Simulation summary

We ran HSE06 on rhombohedral CsKS in R-3m, #166 and found that its effective mass of electrons is 0.36 m₀.

When orthorhombic TiNiB in Cmcm, #63 is calculated with PBEsol (remark: without LO-TO splitting), the ω_max(Γ) is 849 1/cm.

When orthorhombic GaAl3P2As2 in Cmm2, #35 is calculated with r2SCAN, the volume is 21.6 Å^3/atom.

We ran r2SCAN on In4PSb3 in P3m1 and found that its density of states within about 0.2 eV of the Fermi energy is 0.039 states/eV per atom.

We ran MS-B86bl on tetragonal ZrTa2N in P4/nmm, #129 and found that its enthalpy of formation is -0.80 eV/atom.

We ran PET-MAD-S 1.6 (machine-learned potential) on trigonal InGe2Te3 in P-3m1, #164 and found that its VRH shear modulus G is 27.74 GPa, its E_Hill is 68.80 GPa, its second-order elastic constant C11 is 81.93 GPa, its second-order elastic constant C12 is 20.94 GPa, its second-order elastic constant C13 is 30.95 GPa and its second-order elastic constant C33 is 67.64 GPa.

When orthorhombic WNbO4 in Imm2, #44 is calculated with SOGGA, the computed bandgap energy is 0.00 eV.

We ran HSE06 on tetragonal Rh2AgIn in P4/mmm, #123 and found that its enthalpy of formation is -0.15 eV/atom.

We ran r2SCAN on rhombohedral MgGeTe2 in R-3m, #166 and found that its volume is 26.8 Å^3/atom.

We ran r2SCAN on Ta6CN5 in P-6m2 and found that its volume is 10.9 Å^3/atom.

When orthorhombic TiIr in Cmmm, #65 ((001) biaxial strain, ε = +0.75%) is calculated with PBEsol, the lowest zone-center optical phonon frequency (negative if imaginary) is 98.97 1/cm.

We ran PBEsol on orthorhombic ordered LuP0.75Sb0.25 in Cmmm, #65 and found that its bulk modulus B0 is 87 GPa.

When rhombohedral ordered Li2S0.5Se0.5 in R-3m, #166 is calculated with EV93, the hole effective mass mh* harmonically averaged over directions is 0.719 m₀.

We ran TM on tetragonal NiRu in P4/mmm, #123 and found that its computed bandgap energy is 0.00 eV.

We ran PBEsol on Pb2IrRhN2 in Pmmm and found that its enthalpy of formation is 0.42 eV/atom.

We ran r2SCAN on trigonal CaLaIrCu in P3m1, #156 and found that its enthalpy of formation is -0.43 eV/atom.

When cubic Pt3Cd in Pm-3m, #221 ((001) biaxial strain, ε = +0.8%) is calculated with PET-MAD-S 1.6 (machine-learned potential) (remark: without LO-TO splitting), the ω_max(Γ) is 185 1/cm.

When trigonal YLa in P-3m1, #164 is calculated with HSE06, the lowest zone-center optical phonon frequency (negative if imaginary) is 39.28 1/cm.

We ran r2SCAN on hexagonal Zr2N2Te in P6_3/mmc, #194 and found that its volume is 16.7 Å^3/atom.

We ran r2SCAN on trigonal ordered In0.5Al0.5N in P3m1, #156 and found that its lowest zone-center optical phonon frequency (negative if imaginary) is 151.5 1/cm, its mean phonon thermal conductivity κph at a temperature of 300 K is 90.33 W/(m·K), its lattice thermal conductivity perpendicular to the c axis at 300 K is 97.17 W/(m·K) and its isotropic average of the lattice thermal conductivity tensor at 300 K in the absence of isotopic disorder is 91.31 W/(m·K).

We ran rVV10 on monoclinic GaIBr in C2/m, #12 and found that its hole effective mass mh* harmonically averaged over directions is 0.707 m₀, its VRH shear modulus G is 6.76 GPa, its E_Hill is 17.48 GPa, its highest Gamma-point phonon wavenumber of the calculated cell is 275.5 1/cm and its VRH Poisson's ratio is 0.292.

We ran PET-OMAD-S (machine-learned potential) on rhombohedral AlAsTe2 in R3m, #160 and found that its lowest zone-center optical phonon frequency (negative if imaginary) is 56.74 1/cm.

When Y2Zr2Ag in I4/mmm is calculated with HSE03, the computed bandgap energy is 0.00 eV.

When Mg2Cd4TeSSe4 in C2/m (-1.5% biaxial strain in the (001) plane) is calculated with N12, the volume is 21.8 Å^3/atom.

When rhombohedral Ga5N3P2 in R3m, #160 is calculated with rev-vdW-DF2, the density of states within about 0.2 eV of the Fermi energy is 0.049 states/eV per atom.

When GaAl5N5P in P3m1 (+3% biaxial strain in the (0001) plane, other dimensions held) is calculated with MACE-MPA-0 (machine-learned potential), the E_strain is 23.63 meV atom⁻¹ and the average in-plane stress (tensile positive) is 10.19 GPa.

When tetragonal Mg2ScSn in P4/mmm, #123 is calculated with HSE06 (remark: without LO-TO splitting), the ω_max(Γ) is 272 1/cm.

When trigonal Hg3Zn5S5Se3 in P3m1, #156 ((0001) biaxial strain, ε = +2.4%) is calculated with HSE06, the computed bandgap energy is 0.87 eV.

When orthorhombic TiVGe in Ima2, #46 is calculated with MS0 (remark: doubtful: it includes the strain energy of another functional's geometry), the enthalpy of formation is -0.43 eV/atom.

When LaRuZn in P-6m2 is calculated with HSE06, the computed bandgap energy is 0.00 eV.

We ran PBEsol on tetragonal ordered Ga0.6In0.4Bi in I-4m2, #119 (+2.4% biaxial strain in (100), no Poisson relaxation) and found that its density of states within about 0.2 eV of the Fermi energy is 0.152 states/eV per atom, its E_strain is 10.42 meV atom⁻¹ and its average in-plane stress (tensile positive) is 1.922 GPa.

When tetragonal scheelite BiVO4 (ε_[001] = +2%, uniaxial) is calculated with PBEsol, the volume is 12.7 Å^3/atom. In the lab, unstrained BiVO4 (Pbcn) shows a volume of 13.51 Å³/atom (diffraction).